First-principles data

DFT-r2SCAN gives Al₅CoMn₄ in P4/mmm a unit-cell edge length a of 2.754 Å, a lattice parameter c of 17.13 Å, a volumetric mass density of 5.286 g cm⁻³, a mean nearest-neighbor separation of 2.574 Å and a minimum interatomic distance of 2.430 Å.

DFT-r2SCAN predicts that the point defect La_Sr (4-fold site) in Ag₃Sr₅ in Fmmm (1 in 20) has a unit-cell edge length a of 11.87 Å, a unit-cell parameter b of 11.90 Å, a lattice parameter c of 16.12 Å, a ⟨dNN⟩ (dopant site, 4-fold coordination) of 3.284 Å and a ΔV_atom/V_atom of -0.664 %.

DFT-r2SCAN predicts that the point defect As_Te (site 1 of 3) in Cd₅MgTe₆ in P4̄m2 (1 in 12) has a unit-cell edge length a of 4.566 Å, a lattice parameter c of 19.76 Å, a ⟨dNN⟩ (dopant site, 4-fold coordination) of 2.624 Å and a ΔV_atom/V_atom of -1.929 %.

DFT-r2SCAN predicts that Ag₃As₂Ca₃Sb in P6̄2m has a unit-cell edge length a of 7.314 Å, a lattice parameter c of 4.361 Å, a volumetric mass density of 5.881 g cm⁻³, a mean nearest-neighbor separation of 2.878 Å and a minimum interatomic distance of 2.758 Å.

DFT-HSE06 gives SiO2 in Ama2 a unit-cell edge length a of 8.356 Å, a unit-cell parameter b of 8.849 Å and a lattice parameter c of 5.040 Å.

DFT-r2SCAN predicts that In3AlSb4 in R3m has a unit-cell edge length a of 4.571 Å and a lattice parameter c of 89.51 Å.

DFT-r2SCAN gives the point defect Ga_Sn in C₆Si₅Sn in P4̄m2 (1 in 4) a unit-cell edge length a of 3.133 Å, a lattice parameter c of 13.50 Å, a ⟨dNN⟩ (dopant site, 4-fold coordination) of 2.034 Å and a ΔV_atom/V_atom of -1.132 %.

DFT-r2SCAN gives MgGeAs2 in I-42d a unit-cell edge length a of 5.962 Å and a lattice parameter c of 11.10 Å.

DFT-r2SCAN gives the point defect As_Te in Au₃NbTe₄ in P4̄3m (1 in 16) a unit-cell edge length a of 6.264 Å, a ⟨dNN⟩ (dopant site, 4-fold coordination) of 2.520 Å and a ΔV_atom/V_atom of -0.733 %.

DFT-r2SCAN predicts that Cd₃Hg₃MgS₇ in P1 has a unit-cell edge length a of 4.155 Å, a unit-cell parameter b of 9.276 Å and a lattice parameter c of 10.14 Å.

DFT-r2SCAN gives the point defect Nb_Mo in MoRhZr₂ in P4/mmm (1 in 8) a unit-cell edge length a of 3.312 Å, a lattice parameter c of 6.625 Å, a ⟨dNN⟩ (dopant site, 8-fold coordination) of 2.913 Å and a ΔV_atom/V_atom of 0.571 %.

DFT-r2SCAN predicts that Nb substituting for Mo in VTaMo2O10 in P4mm (1 in 4) has a unit-cell edge length a of 6.903 Å, a lattice parameter c of 4.001 Å, a ⟨dNN⟩ (dopant site, 4-fold coordination) of 1.843 Å and a ΔV_atom/V_atom of 0.847 %.

DFT-HSE06 predicts that Hg₂MgTe₃ in Cmc2₁ has a unit-cell edge length a of 13.82 Å, a unit-cell parameter b of 7.982 Å, a lattice parameter c of 7.575 Å, a volumetric mass density of 6.424 g cm⁻³, a mean nearest-neighbor separation of 2.812 Å and a minimum interatomic distance of 2.798 Å.

DFT-r2SCAN predicts that AuNi₂Zn in P4/mmm has a unit-cell edge length a of 3.761 Å, a lattice parameter c of 3.629 Å, a volumetric mass density of 12.29 g cm⁻³, a mean nearest-neighbor separation of 2.613 Å and an average nearest-neighbor distance around Ni (CN = 12) of 2.628 Å.

DFT-HSE06 gives MnNbO₆Zn₂ in P1 a unit-cell edge length a of 5.051 Å, a unit-cell parameter b of 5.183 Å, a lattice parameter c of 5.388 Å, a volumetric mass density of 5.803 g cm⁻³, a mean nearest-neighbor separation of 1.918 Å and an average nearest-neighbor distance around Zn (CN = 3) of 1.990 Å.

DFT-r2SCAN predicts that the point defect Zn_Ga (site 1 of 2) in AgGa₃Sr₂ in Fmmm (1 in 18) has a unit-cell edge length a of 8.708 Å, a unit-cell parameter b of 9.058 Å, a lattice parameter c of 15.63 Å, a ⟨dNN⟩ (dopant site, 3-fold coordination) of 2.585 Å and a ΔV_atom/V_atom of -0.003 %.

DFT-r2SCAN predicts that In₂O₇Si₂ in C2/m has a unit-cell edge length a of 6.650 Å, a unit-cell parameter b of 8.634 Å and a lattice parameter c of 4.711 Å. Experimentally, it has a = 6.626, b = 8.604, c = 4.707 Å (single crystal, 300 K, single-crystal X-ray diffraction, on the paper's own axes).

DFT-r2SCAN predicts that the point defect Cd_Cu in CuPtZn₃ in C2/c (1 in 6) has a unit-cell edge length a of 4.567 Å, a unit-cell parameter b of 13.74 Å, a lattice parameter c of 4.561 Å, a ⟨dNN⟩ (dopant site, 12-fold coordination) of 2.773 Å and a ΔV_atom/V_atom of 2.280 %.

DFT-r2SCAN gives Al₅TiW₂ in P4/mmm a unit-cell edge length a of 3.866 Å and a lattice parameter c of 8.114 Å.

DFT-PBEsol predicts that rhombohedral BiAlO3 in R3c has a unit-cell edge length a of 5.363 Å and a lattice parameter c of 13.26 Å. Experiment gives BiAlO3 (R3c) a = 5.375, c = 13.391 Å (powder).

DFT-r2SCAN gives La3Co3Sb in P63/m (remark: doubtful: the cells may differ in a second way, such as a distortion that only some of them made, so their differences needn't come from the stated change) a unit-cell edge length a of 9.573 Å and a lattice parameter c of 4.370 Å.

DFT-HSE06 predicts that Cu2CdSnS4 in Fmm2 has a unit-cell edge length a of 7.945 Å, a unit-cell parameter b of 7.948 Å, a lattice parameter c of 10.90 Å, a volumetric mass density of 4.692 g cm⁻³, a mean nearest-neighbor separation of 2.377 Å and an average nearest-neighbor distance around Sn (CN = 4) of 2.416 Å. In the lab, Cu2CdSnS4 (tetragonal, I-42m) shows a density of 4.75 g/cm³ (experimental).

DFT-r2SCAN gives the point defect In_Ti in C₆Si₅Ti in R3 (1 in 4) a unit-cell edge length a of 5.458 Å, a lattice parameter c of 15.19 Å, a ⟨dNN⟩ (dopant site, 4-fold coordination) of 2.164 Å and a ΔV_atom/V_atom of 1.059 %.

DFT-r2SCAN predicts that the point defect Ag_Rh in In₃Mg₃PdRh₂ in P6̄2m (1 in 6) has a unit-cell edge length a of 7.661 Å, a lattice parameter c of 3.179 Å, a ⟨dNN⟩ (dopant site, 11-fold coordination) of 2.954 Å and a ΔV_atom/V_atom of 1.516 %.